crystal & space group & system & method & remark & result & experiment \\
\hline
Sr2HfSnO6 & Fm-3m & - & HSE06+D3(BJ) & - & theoretical energy band gap 5.81 eV & - \\
ordered Ga₂Se₁.₅Te₁.₅ & P2/m & - & PBE+D3(BJ) & - & cell volume per atom 23.4 Å³ per atom & - \\
ZnCdSnO3 & P4mm & - & HSEsol & - & theoretical energy band gap 0.58 eV & - \\
F₉Na₂Ni₃Rb & P6₃/mmc & - & PBE+U & - & formation energy from the elements -2.57 eV per atom & - \\
KO₈Ru₄ & I4/m & +1% [001] uniaxial strain & DFT-PBE & - & cell volume per atom 12.1 Å³ per atom & unstrained KO8Ru4 (I4/m): volume = 11.72 Å³/atom (diffraction) \\
wurtzite MgTe & P63mc & - & DFT-PBEsol & - & theoretical minimum vertical band gap 2.268 eV & band gap = 3.49 eV (β, wurtzite, direct) \\
CHf₄In₂N & P3̄m1 & - & PET-OMat-S (machine-learned potential) & - & formation energy from the elements -0.90 eV per atom & - \\
PtZrP2 & P4/nmm & - & SevenNet-0 (machine-learned potential) & - & formation energy from the elements -0.80 eV per atom & - \\
Mg2CdZnTe4 & R3m & - & DFT (LDA) & - & harmonic average of the effective mass of holes over crystal directions 0.274 mₑ & - \\
SnCuO2 & P4mm & - & r²SCAN+D3(BJ) & - & formation energy from the elements -0.90 eV per atom & - \\
Ag₃BiO₃ & R3c & - & MACE-MPA-0 (machine-learned potential) & - & isotropic shear modulus μ (Hill approximation) 5.59 GPa; E_Hill 15.50 GPa; single-crystal elastic constant C11 31.73 GPa; single-crystal elastic constant C12 13.40 GPa; single-crystal elastic constant C13 21.98 GPa; single-crystal elastic constant C33 27.25 GPa & - \\
MgP₂S₆Ti & C2 & - & PBE+D3(BJ) & not the ground state & density 2.774 g cm⁻³; average distance from each atom to its closest neighbor 2.158 Å; a-axis length 5.999 Å; b-axis length 10.39 Å; unit-cell parameter c 6.578 Å; angle β between the conventional lattice vectors a and c 107.6 degrees & - \\
C₂TaW₃ & P6₃/mmc & - & CHGNet 0.3.0 (machine-learned potential) & - & cell volume per atom 12.9 Å³ per atom & - \\
HfSi₄Ti₂W & Pm & (001)-plane biaxial strain: +3% & DFT-PBEsol & - & distance from Hf to its farthest first-shell neighbor 2.788 Å; lattice strain perpendicular to the (001) planes -2.751 % & - \\
BiGeSbSe₄ & I4̄m2 & - & DFT (LDA) & - & a-axis length 5.674 Å; unit-cell parameter c 11.21 Å; density 6.618 g cm⁻³; average distance from each atom to its closest neighbor 2.783 Å & - \\
HgMg₂SSe₂ & Cmc2₁ & - & MS2 & doubtful: it includes the strain energy of another functional's geometry & formation energy from the elements -0.99 eV per atom & - \\
Al₂As₃In₄P₃ & Cm & - & DFT-r2SCAN & doubtful: it includes the strain energy of another functional's geometry & formation energy from the elements -0.47 eV per atom & - \\
ordered In₀.₂₅Ga₀.₂₅Al₀.₅P & Cm & - & DFT-PBEsol & - & a-axis length 13.05 Å; b-axis length 3.933 Å; unit-cell parameter c 6.808 Å; density 3.498 g cm⁻³; average distance from each atom to its closest neighbor 2.377 Å; angle β between the conventional lattice vectors a and c 100.0 degrees & - \\
TiSiCSn & P3m1 & - & PET-OMat-S (machine-learned potential) & - & cell volume per atom 17.9 Å³ per atom & - \\
bismuth triiodide & - & atomically thin sheet & DFT-r2SCAN & without LO-TO splitting & highest Γ-point phonon frequency 148 cm-1 & - \\
Cd₂Te₃Zn & I4̄m2 & - & DFT-r2SCAN & - & cell volume per atom 32.6 Å³ per atom & - \\
NiPt₂Si₄Ti & Pm & -1% [010] uniaxial strain & DFT-PBE & - & distance from Pt to its farthest first-shell neighbor 2.962 Å; strain averaged over the two transverse directions 0.357 % & - \\
InGaS2 & R3m & - & r²SCAN+D3(BJ) & - & cell volume per atom 23.7 Å³ per atom & - \\
strontium hafnate & P4mm & - & DFT-PBEsol & - & cell volume per atom 13.9 Å³ per atom & - \\